Calculated properties

HSEsol run on 1T-PdTe₂, under 1 GPa finished: computed energy band gap = 0.00 eV; vs measured: PdTe2 (P-3m1) at ambient pressure: band gap = 0 eV (a metal, no gap)
DFT (PBE) run on Pb₂O₃ (P2₁/c), ε_[100] = +3.6%, uniaxial finished: average volume per atom = 16.6 Å3/atom; vs measured: unstrained Pb2O3 (P21/c): volume = 15.28 Å³/atom (diffraction)
DFT (PBE) run on BiSbSeTe₂, 2D sheet, both in-plane lattice constants changed by +4% finished: electron band mass = 0.09 m_e
r2SCAN meta-GGA run on AgLiTa2S6 (Cmmm) finished: first-shell Ta bond distance (max.) = 2.443 Å